DFT results

WC run on K2NiF4-type Sr₂TiO₄, external pressure of 4 GPa finished: volume = 13 Å³/atom; vs expt.: Sr2TiO4 (I4/mmm) at ambient pressure: volume 13.58 Å³/atom (diffraction)
LDA run on In₃Sb₂As [C222₁] finished: volume = 32 Å³/atom